Calculations on a 2D slab of HfZr2SnS8 (space group Cm, #8) (number of layers: 1) with DFT (LDA) yield an EA of 5.80 eV. With DFT-HSE06, we obtain for fluorite-type BaF2 a calculated band-gap energy of 8.57 eV. Measurements on it find a band gap of 10.6 eV (probably a direct gap, at 298 K, by two-photon absorption).